DFT results

With PBEsol, we obtain for WRu2Cu (P4/mmm) a DOS within ~0.2 eV of EF of 1.187 states/eV per atom, a mean Fermi speed of 3.768 10⁵ m/s, an isotropic shear modulus μ (Hill approximation) of 99.11 GPa, a Hill-averaged Young's modulus of 264.5 GPa, a c11 of 400.9 GPa and a c12 of 188.3 GPa.
With HISS, we obtain for rhombohedral InMg2NbO6 (R3) (with the lattice vectors of Mg2LaNbO6) a calculated band gap of 5.71 eV.
Calculations on NaAuF4 (C2/m) with PBEsol yield a mean atomic volume of 15.6 Å3/atom. When NaAuF4 (I4/mcm) is measured, the volume is 13.90 Å³/atom (diffraction).
With PBEsol, we obtain for orthorhombic Si6VW2 (Fmmm) (remark: without LO-TO splitting) an ω_max(Γ) of 443 cm-1.